Simulation summary

Task: estimate the RPBE result for ferroelectric LN.
Answer: total (electronic + ionic) dielectric constant 34
Experiment gives it a static permittivity of 28 (single crystal, along polar axis).

Task: estimate the DFT (LDA) result for Mn4Nb2O9 (P-3c1).
Answer: total (electronic + ionic) dielectric constant 29
Experimentally, Mn4Nb2O9 (P-3c1) has a static permittivity of 16 (ordered corundum-type, ceramic, at microwave frequencies).

Task: estimate the B3LYP result for X2-YSO.
Answer: total (electronic + ionic) dielectric constant 11
In the lab, it shows a static permittivity of 11.47 (greatest principal value, infrared generalized ellipsometry).

Q: What does BLYP give for strontium thiogallate (SrGa2S4) (Fddd, no. 70)?
A: The total (electronic + ionic) dielectric constant is 10.
Experimentally, it has a static permittivity of 14 (orthorhombic).

Task: estimate the DFT (LDA) result for LiMgVO4 (Cmcm).
Answer: total (electronic + ionic) dielectric constant 9
As measured, LiMgVO4 (Cmcm) has a static permittivity of 9.1 (microwave dielectric measurement).

Task: estimate the DFT-PBEsol result for Ag6Mo10O33 (P-1, no. 2) (remark: it relaxed far from the starting structure).
Answer: total (electronic + ionic) dielectric constant 16
When it is measured, the static permittivity is 14 (ceramic, microwave, sintered at 500 C).

Q: What does BLYP give for thallium titanyl phosphate (TlTiO(PO4)) (Pna21, no. 33)?
A: The total (electronic + ionic) dielectric constant is 25.

Q: What does B3LYP give for columbite-(Mn) (manganese niobate)?
A: The total (electronic + ionic) dielectric constant is 25.
Measurements on MnNb2O6 (Pbcn) find a static permittivity of 20.9 (ceramic, at 6.8 GHz).

Task: estimate the RPBE result for cubic diamond (carbon).
Answer: total (electronic + ionic) dielectric constant 6
As measured, it has a static permittivity of 5.5 (diamond, undoped).

Task: estimate the PBE+D3 result for BiMn2O5 (Pbam).
Answer: total (electronic + ionic) dielectric constant 30

Q: What does PBE+D3 give for potassium metavanadate (KVO3) (Pbcm, no. 57)?
A: The total (electronic + ionic) dielectric constant is 13.
In the lab, it shows a static permittivity of 9.5 (single crystal, along c).

Task: estimate the PBE+U result for perovskite dysprosium orthoferrite.
Answer: total (electronic + ionic) dielectric constant 29
In experiments on it, the static permittivity is 24.2 (along b, 2 K, LCR meter at 27 kHz).

Q: What does DFT-PBE give for monoclinic lanthanum orthophosphate?
A: The total (electronic + ionic) dielectric constant is 14.
Experiment gives it a static permittivity of 11.1 (ceramic, microwave frequency).

Q: What does r²SCAN+D4, with HSE06's ε∞ give for olivine LMP?
A: The total (electronic + ionic) dielectric constant is 9.

Task: estimate the HSEsol result for rocksalt barium selenide (Fm-3m, no. 225).
Answer: total (electronic + ionic) dielectric constant 12
Measurements on BaSe (Fm-3m) find a static permittivity of 10.7.

Q: What does DFT-PBE give for orthorhombic yttrium orthoaluminate?
A: The total (electronic + ionic) dielectric constant is 18.
Experiment gives it a static permittivity of 16 (298 K).

Task: estimate the HSEsol result for ReO3-type scandium trifluoride.
Answer: total (electronic + ionic) dielectric constant 7

Q: What does revPBE give for magnesium orthoborate (Mg3(BO3)2) (Pnnm, no. 58)?
A: The total (electronic + ionic) dielectric constant is 8.
In experiments on it, the static permittivity is 7.2 (ceramic, at 16 GHz).

Q: What does revPBE give for wurtzite zinc sulphide?
A: The total (electronic + ionic) dielectric constant is 9.
In experiments on ZnS (zincblende, F-43m), the static permittivity is 7.9 (at 400 MHz).

Q: What does DFT (r2SCAN) give for cadmium antimonide (CdSb) (Pbca, no. 61)?
A: The total (electronic + ionic) dielectric constant is 30.
In the lab, it shows a static permittivity of 16.4.

Task: estimate the r²SCAN+rVV10, with HSE06's ε∞ result for o-terbium manganite.
Answer: total (electronic + ionic) dielectric constant 17
Experimentally, it has a static permittivity of 19.85 (single crystal, along c, 5 K, infrared reflectivity).

Task: estimate the BLYP result for Ba2TbNbO6 (I4/m).
Answer: total (electronic + ionic) dielectric constant 60
Experiment gives Ba(Tb0.5Nb0.5)O3 (alloy, perovskite) a static permittivity of 39 (ceramic, at microwave frequencies).

Q: What does r²SCAN0 give for double perovskite AlCa2O6Ta?
A: The total (electronic + ionic) dielectric constant is 20.
Experiment gives Ca(Al0.5Ta0.5)O3 (alloy, perovskite, P21/c) a static permittivity of 20 (ceramic, microwave frequency).

Task: estimate the r²SCAN+D4 result for Bi4Ge3O12 (I-43d).
Answer: total (electronic + ionic) dielectric constant 16
As measured, it has a static permittivity of 16 (cubic, single crystal, clamped).